WTiO5 (space group Pmn2_1, #31), +4.5% shear strain between [010] and [001]
functional: r2SCAN
ΔE vs. the undeformed cell: 4.989 meV/atom
shear stress: 2.682 GPa

CrNbTiN3 (space group P3m1, #156)
functional: r2SCAN
electronic DOS in a window of about ±0.4 eV centered on the Fermi energy: 0.355 states/eV per atom
spin polarization around the Fermi energy: -13.95 %
maximum atom-resolved spin moment: 2.578 Bohr magnetons

ordered MoS1.5Se0.5 (space group P3m1, #156), -3% uniaxial strain along [0001]
functional: PET-MAD-S 1.6+D3(BJ) (machine-learned potential)
atomic volume: 17.9 Å³ per atom

MnSe2 (manganese diselenide) (space group Pa-3, #205), spins ferromagnetic
functional: LDA
electronic DOS in a window of about ±0.4 eV centered on the Fermi energy: 0.887 states/eV per atom
spin polarization around the Fermi energy: -84.32 %
maximum atom-resolved spin moment: 1.136 Bohr magnetons
measured: MnSe2 (cubic, Pa-3): ordered moment 5 μB (for Mn, 4.2 K)

SnPbAg2Se4 (space group I-4, #82), +2.25% shear strain between [110] and [001]
functional: HSE06@PBE
computed min. direct gap: 1.685 eV

Co6VGe3Si3 (space group P6mm, #183)
functional: rSCAN
electronic DOS in a window of about ±0.4 eV centered on the Fermi energy: 0.602 states/eV per atom
spin polarization around the Fermi energy: 15.78 %
maximum atom-resolved spin moment: 1.814 Bohr magnetons

In2GaAlP4 (space group R3m), -1.2% uniaxial strain along [11-20]
functional: PBE
average transverse strain: 0.295 %

NiAs-type MoN (space group P63/mmc)
functional: LDA
remark: doubtful: it includes the strain energy of another functional's geometry
formation energy: -0.83 eV per atom
measured: MoN (phase not stated): formation enthalpy -17 kcal/mol

ScAlO3 (scandium aluminate) (space group R3c, #161), at 4 GPa
functional: PBEsol
cell length a: 5.046 Å
lattice parameter c: 12.99 Å
volumetric mass density: 4.172 g/cm3
average nearest-neighbor distance ⟨d_NN⟩: 1.901 Å
shortest bond length from O to its first coordination sphere: 1.865 Å
maximum distance from O to its first-shell neighbors: 2.196 Å
measured: ScAlO3 (perovskite, Pnma) at ambient pressure: density 4.28 g/cm³

Ni2CoMn (space group F-43m, #216)
functional: PBE
magnetic moment per atom: 1.46 μ_B/atom

Al2RhLi (space group Fm-3m, #225), +2% biaxial strain in the (001) plane, other dimensions held
functional: PET-OMat-S (machine-learned potential)
ΔE vs. the undeformed cell: 8.076 meV/atom
mean in-plane normal stress in the tension-positive convention: 4.532 GPa

CuIrMn2 (space group Pmmm, #47), +2.4% uniaxial strain along [100], other dimensions held
functional: PBE
electronic DOS in a window of about ±0.4 eV centered on the Fermi energy: 0.683 states/eV per atom
maximum atom-resolved spin moment: 3.095 Bohr magnetons
ΔE vs. the undeformed cell: 6.251 meV/atom
σ_uniaxial (tensile > 0): 6.315 GPa

CaF2 (calcium fluoride) (space group Fm-3m, #225), -3% biaxial strain in the (001) plane
functional: PET-OMat-S (machine-learned potential)
atomic volume: 13.4 Å³ per atom
measured: unstrained CaF2 (Fm-3m): volume 13.58 Å³/atom (diffraction)

CoRu (space group Pm, #6), -0.75% biaxial strain in the (001) plane
functional: PBEsol
maximum distance from Ru to its first-shell neighbors: 2.622 Å
strain perpendicular to the (001) plane: 0.372 %

Co7Pd3 (space group P3m1)
functional: PBE
electronic DOS in a window of about ±0.2 eV centered on the Fermi energy: 0.940 states/eV per atom
spin polarization around the Fermi energy: -67.43 %
maximum atom-resolved spin moment: 1.899 Bohr magnetons

cubic molybdenum monocarbide (space group Fm-3m, #225)
functional: SevenNet-0 (machine-learned potential)
formation energy: 0.03 eV per atom
measured: MoC (simple hexagonal, P-6m2): formation enthalpy -8.4 kJ/mol (298 K)

anatase titanium dioxide (space group I4_1/amd, #141)
functional: PET-MAD-S 1.6 (machine-learned potential)
atomic volume: 11.3 Å³ per atom
measured: volume 11.17 Å³/atom (diffraction)

GeSb2Se4, nanosheet, +1% uniaxial strain in its plane, at right angles to a shortest lattice vector
functional: RPBE
remark: doubtful: the gap is so narrow that the bands may be crossed or inverted
computed min. direct gap: 0.386 eV

ordered In0.75Al0.25P (space group P-4m2, #115), on the lattice of Ga3AlP4
functional: GLLB-SC
computed min. direct gap: 2.389 eV
measured: In0.75Al0.25P (alloy, P63mc): band gap 2.05 eV (nanostructure, 300 K, cathodoluminescence)

CrCdF4 (space group I4/mcm, #140), +4.5% shear strain between [110] and [001]
functional: LDA+U
magnetic moment per atom: 0.67 μ_B/atom

cubic GeTiO3
functional: PBEsol
remark: without LO-TO splitting
highest-frequency Γ mode without LO–TO splitting: 574 1/cm

TiPtSi (space group F-43m), -2.4% biaxial strain in the (001) plane, other dimensions held
functional: SevenNet-0 (machine-learned potential)
ΔE vs. the undeformed cell: 23.21 meV/atom
mean in-plane normal stress in the tension-positive convention: -9.659 GPa

Li2AsTaO6 (space group R3, #146)
functional: PBE
direction-averaged hole mass m_h (harmonic mean): 3.617 mₑ

SnPbI6 (space group R3, #146), -1.6% uniaxial strain along [11-20]
functional: MACE-MPA-0+D3(BJ) (machine-learned potential)
ΔE vs. the undeformed cell: 0.428 meV/atom
σ_uniaxial (tensile > 0): -0.205 GPa

SnCuLu (space group P6_3mc, #186), +0.8% biaxial strain in the (10-10) plane
functional: PET-OMAD-S (machine-learned potential)
atomic volume: 20.3 Å³ per atom

PbSiF6 (space group R-3), -1% biaxial strain in the (10-10) plane
functional: LDA
ΔE vs. the undeformed cell: 0.462 meV/atom
mean in-plane normal stress in the tension-positive convention: -0.439 GPa

SiC (space group P3m1), +3% uniaxial strain along [0001]
functional: HSE06@PBE
computed VBM–CBM gap: 2.57 eV
measured: unstrained SiC (α, P63mc): band gap 3.0 eV (300 K)

alpha-Ga2O3 (space group R-3c)
functional: BLYP
remark: doubtful: it includes the strain energy of another functional's geometry
formation energy: -1.84 eV per atom
measured: Ga2O3 (β, monoclinic, C2/m): formation enthalpy -1089.1 kJ/mol

TiSi3O8 (space group I-42d), I-4 order
functional: HSE06
computed VBM–CBM gap: 6.01 eV

In2Hf2O7 (space group Fd-3m), at 6 GPa
functional: r2SCAN
atomic volume: 12.1 Å³ per atom

Sr2HfTiO6 (space group Amm2)
functional: LDA
remark: doubtful: it includes the strain energy of another functional's geometry
formation energy: -3.59 eV per atom

ordered Ga0.5Al0.5BSb2 (space group Pmm2, #25)
functional: rev-vdW-DF2
volumetric mass density: 5.278 g/cm3
average nearest-neighbor distance ⟨d_NN⟩: 2.508 Å
cell length a: 3.697 Å
b: 5.362 Å
lattice parameter c: 9.606 Å
Sb-site bond length averaged over the 3 nearest neighbours: 2.559 Å